Relaxed structures from a DFT study of GaN (P63mc) with Cl on 6.25% of the N sites (2.7×10²¹ cm⁻³); periodic array of neutral dopants, at the undoped r2SCAN lattice

They can include metastable forms, forms that only their symmetry keeps from distorting, and reference structures, such as a clean host or a free molecule. Many lattices were held, and may come from another functional.

A doped cell (Ga16N15Cl), relaxed in r2SCAN on the undoped crystal's lattice:
{"group": "P3m1", "cell": {"a": 6.368, "c": 10.369}, "sites": [["Cl", "1b", "1/3", "2/3", 0.8101], ["Ga", "1a", 0, 0, 0.2518], ["Ga", "1a", 0, 0, 0.753], ["Ga", "1b", "1/3", "2/3", 0.0357], ["Ga", "1b", "1/3", "2/3", 0.4936], ["Ga", "3d", 0.3291, 0.1646, 0.0038], ["Ga", "3d", 0.3309, 0.1655, 0.4975], ["Ga", "3d", 0.5024, 0.0047, 0.2542], ["Ga", "3d", 0.5409, 0.0818, 0.7315], ["N", "1a", 0, 0, 0.0684], ["N", "1a", 0, 0, 0.5632], ["N", "1b", "1/3", "2/3", 0.3046], ["N", "3d", 0.0065, 0.5032, 0.5508], ["N", "3d", 0.3175, 0.1588, 0.8213], ["N", "3d", 0.3317, 0.1658, 0.3119], ["N", "3d", 0.5027, 0.0053, 0.0666]]}
